1. tetragonal B₂CS (I4̄2d): Boltzmann equation in r2SCAN κl,avg (300 K, phonon BTE, r2SCAN) 136.49 W/m-K, r2SCAN BTE phonon thermal conductivity κph in the direction of poorest heat conduction at room temperature 131.39 W/m-K, κL anisotropy (max/min) at room temperature from the r²SCAN phonon BTE 1.12, mean relative phonon linewidth at room temperature (BTE, r2SCAN) 0.10 %, coherence fraction κC/(κP + κC) at room temperature from r2SCAN BTE calculations 0.00 %
2. cubic Tl₃AsS₃ (P2₁3), temperature: 300: Boltzmann equation in r2SCAN+rVV10 κl,avg (300 K, phonon BTE, r2SCAN) 0.40 W/m-K, r2SCAN BTE phonon thermal conductivity κph in the direction of poorest heat conduction at room temperature 0.40 W/m-K, κL anisotropy (max/min) at room temperature from the r²SCAN phonon BTE 1.00, mode-averaged phonon linewidth normalized by frequency at room temperature in r2SCAN with van der Waals corrections 6.1 %, off-diagonal share of the phonon thermal conductivity at room temperature (r2SCAN including dispersion interactions) 43 %
3. triclinic Ga₂GeO₅ (P1̄), temperature: 300: Boltzmann equation in r2SCAN κl,avg (300 K, phonon BTE, r2SCAN) 9.66 W/m-K, lattice thermal conductivity along the least conductive direction at room temperature (r2SCAN) 7.90 W/m-K, κL anisotropy (max/min) at room temperature from the r²SCAN phonon BTE 1.45, mean relative phonon linewidth at room temperature (BTE, r2SCAN) 1.66 %, coherence fraction κC/(κP + κC) at room temperature from r2SCAN BTE calculations 6.36 %
4. orthorhombic Sc₂GeS₅ (Imm2), temperature: 300: Boltzmann equation in r2SCAN κl,avg (300 K, phonon BTE, r2SCAN) 7.15 W/m-K, lattice thermal conductivity along the least conductive direction at room temperature (r2SCAN) 4.20 W/m-K, κL,max/κL,min (r2SCAN, 300 K) 2.9, mean relative phonon linewidth at room temperature (r2SCAN) 1.4 %, coherence fraction κC/(κP + κC) at room temperature from r2SCAN BTE calculations 2.40 %
5. orthorhombic Gd₃RuO₇ (Cmc2₁): Boltzmann equation in r2SCAN (remark: without scattering by spins) κl,avg (300 K, phonon BTE, r2SCAN) 2.05 W/m-K
6. orthorhombic K₃InP₂ (Ibam), temperature: 300: Boltzmann equation in r2SCAN+rVV10 κl,avg (300 K, phonon BTE, r2SCAN) 1.16 W/m-K, r2SCAN BTE phonon thermal conductivity κph in the direction of poorest heat conduction at room temperature 1.04 W/m-K, κL anisotropy (max/min) at room temperature from the r²SCAN phonon BTE 1.26, mode-averaged phonon linewidth normalized by frequency at room temperature in r2SCAN with van der Waals corrections 3.8 %, off-diagonal share of the phonon thermal conductivity at room temperature (r2SCAN including dispersion interactions) 13 %
7. monoclinic Ag₂MgSnSe₄ (Pc), temperature: 300: Boltzmann equation in r2SCAN κl,avg (300 K, phonon BTE, r2SCAN) 0.51 W/m-K, r2SCAN BTE phonon thermal conductivity κph in the direction of poorest heat conduction at room temperature 0.45 W/m-K, κL anisotropy (max/min) at room temperature from the r²SCAN phonon BTE 1.26, mean relative phonon linewidth at room temperature (BTE, r2SCAN) 6.82 %, coherence fraction κC/(κP + κC) at room temperature from r2SCAN BTE calculations 24.00 %
8. rhombohedral LaPaO₄ (R3̄m), temperature: 300: Boltzmann equation in r2SCAN κl,avg (300 K, phonon BTE, r2SCAN) 9.34 W/m-K, lattice thermal conductivity along the least conductive direction at room temperature (r2SCAN) 9.20 W/m-K, κL anisotropy (max/min) at room temperature from the r²SCAN phonon BTE 1.06, mean relative phonon linewidth at room temperature (BTE, r2SCAN) 1.94 %, coherence fraction κC/(κP + κC) at room temperature from r2SCAN BTE calculations 3.24 %
9. AgCuSiTe3 (Cc), temperature: 300: Boltzmann equation in r2SCAN κl,avg (300 K, phonon BTE, r2SCAN) 1.70 W/m-K, r2SCAN BTE phonon thermal conductivity κph in the direction of poorest heat conduction at room temperature 1.62 W/m-K, κL anisotropy (max/min) at room temperature from the r²SCAN phonon BTE 1.11, mean relative phonon linewidth at room temperature (BTE, r2SCAN) 3.55 %, coherence fraction κC/(κP + κC) at room temperature from r2SCAN BTE calculations 6.07 %
10. Hg2As3P (P21), temperature: 300: Boltzmann equation in r2SCAN κl,avg (300 K, phonon BTE, r2SCAN) 0.73 W/m-K, r2SCAN BTE phonon thermal conductivity κph in the direction of poorest heat conduction at room temperature 0.57 W/m-K, κL anisotropy (max/min) at room temperature from the r²SCAN phonon BTE 1.63, mean relative phonon linewidth at room temperature (BTE, r2SCAN) 2.99 %, coherence fraction κC/(κP + κC) at room temperature from r2SCAN BTE calculations 8.59 %
11. rhombohedral GaAl₃N₄ (R3m), temperature: 300, grain: 20: Boltzmann equation in r2SCAN κl,avg (300 K, phonon BTE, r2SCAN) 137.22 W/m-K, r2SCAN BTE phonon thermal conductivity κph in the direction of poorest heat conduction at room temperature 75.39 W/m-K, κL anisotropy (max/min) at room temperature from the r²SCAN phonon BTE 2.23, mean relative phonon linewidth at room temperature (BTE, r2SCAN) 0.22 %, coherence fraction κC/(κP + κC) at room temperature from r2SCAN BTE calculations 1.07 %, direction-averaged κL (r2SCAN, 300 K, 20 nm grains) 21.0 W/m-K
12. orthorhombic Na₂CuSb (Cmcm), temperature: 300: Boltzmann equation in r2SCAN+rVV10 κl,avg (300 K, phonon BTE, r2SCAN) 1.52 W/m-K, r2SCAN BTE phonon thermal conductivity κph in the direction of poorest heat conduction at room temperature 1.35 W/m-K, κL anisotropy (max/min) at room temperature from the r²SCAN phonon BTE 1.36, mean relative phonon linewidth at room temperature (BTE, r2SCAN) 6.63 %, coherence fraction κC/(κP + κC) at room temperature from r2SCAN BTE calculations 8.32 %
13. monoclinic Al₂SnO₅ (P2/m), temperature: 300, grain: 1: Boltzmann equation in r2SCAN κl,avg (300 K, phonon BTE, r2SCAN) 25.67 W/m-K, r2SCAN BTE phonon thermal conductivity κph in the direction of poorest heat conduction at room temperature 14.87 W/m-K, κL anisotropy (max/min) at room temperature from the r²SCAN phonon BTE 2.71, mean relative phonon linewidth at room temperature (BTE, r2SCAN) 0.88 %, coherence fraction κC/(κP + κC) at room temperature from r2SCAN BTE calculations 0.71 %, direction-averaged κL (r2SCAN, phonon BTE, 300 K, grain size 1 nm) 1.62 W/m-K
14. monoclinic Cs₂HgZn₂GeTe₆ (C2/c), temperature: 300: Boltzmann equation in r2SCAN κl,avg (300 K, phonon BTE, r2SCAN) 0.32 W/m-K, r2SCAN BTE phonon thermal conductivity κph in the direction of poorest heat conduction at room temperature 0.20 W/m-K, κL anisotropy (max/min) at room temperature from the r²SCAN phonon BTE 1.88, mean relative phonon linewidth at room temperature (r2SCAN) 4.3 %, relative coherence contribution to the lattice thermal conductivity at room temperature (r2SCAN) 38 %
15. ZnO (F-43m), temperature: 300: Boltzmann equation in r2SCAN κl,avg (300 K, phonon BTE, r2SCAN) 53.18 W/m-K, r2SCAN BTE phonon thermal conductivity κph in the direction of poorest heat conduction at room temperature 53.18 W/m-K, κL anisotropy (max/min) at room temperature from the r²SCAN phonon BTE 1.00, mean relative phonon linewidth at room temperature (BTE, r2SCAN) 0.72 %, coherence fraction κC/(κP + κC) at room temperature from r2SCAN BTE calculations 0.50 %; vs observed: ZnO (P63mc): thermal conductivity 54 W/(m K) (300 K, handbook value)
16. rhombohedral MgIn₂Se₂I₂ (R3̄m), temperature: 300: Boltzmann equation in r2SCAN+rVV10 κl,avg (300 K, phonon BTE, r2SCAN) 4.51 W/m-K, r2SCAN BTE phonon thermal conductivity κph in the direction of poorest heat conduction at room temperature 0.59 W/m-K, r2SCAN+rVV10 anisotropy ratio (max/min) of the lattice thermal conductivity at room temperature 10.9, mode-averaged phonon linewidth normalized by frequency at room temperature in r2SCAN with van der Waals corrections 2.7 %, coherence fraction κC/(κP + κC) at room temperature from r2SCAN BTE calculations 1.00 %